Simulation summary

hexagonal Cu2ZrSi in P63/mmc; DFT (LDA); calculated bandgap energy: 0.0 eV
Tl-2212 (Tl2Cu2CaBa2O8), +0.8% [100] uniaxial strain; PBEsol+DMFT; calculated bandgap energy: 0.0 eV
trigonal Al3Ga5TeSe7 in P3m1, under 3 GPa pressure; PBEsol+D3(BJ); calculated bandgap energy: 0.4 eV
orthorhombic SnNi10SiSe4 in Cmmm, -2.4% [001] uniaxial strain, lateral dimensions fixed; rev-vdW-DF2; calculated bandgap energy: 0.0 eV
h-GaTe, under 6 GPa pressure; HSE06+D3(BJ) (remark: doubtful); calculated bandgap energy: 0.3 eV [lab value: GaTe (P63/mmc): smallest direct gap 1.45 eV (film, optical transmission)]
thortveitite-type In2Si2O7, biaxial ε∥ = -4.5%, (010) plane; SCAN; calculated bandgap energy: 3.5 eV
monoclinic In2Sb2Se3Te3 in P2/m; HSE06+D3(BJ); calculated bandgap energy: 0.0 eV
Ge2S3H2 in R-3, -0.75% biaxial strain in the (0001) plane; HSE06+D3; calculated bandgap energy: 3.7 eV
monoclinic WMnSr2O6 in P21/c, (100)-plane biaxial strain: +2.4%, cell clamped out of plane; DFT-HSE06 (remark: not the ground state); calculated bandgap energy: 2.9 eV
trigonal SrH2S2 in P-3m1; DFT-HSE06; calculated bandgap energy: 4.6 eV
hexagonal CuCsSe in P63/mmc, at the lattice parameters of TlCuSe; QSGW; calculated bandgap energy: 2.4 eV
monoclinic BiO2 in C2/c; SCAN+rVV10; calculated bandgap energy: 1.5 eV [lab value: optical gap 2.0 eV (monoclinic, powder, UV-Vis diffuse reflectance)]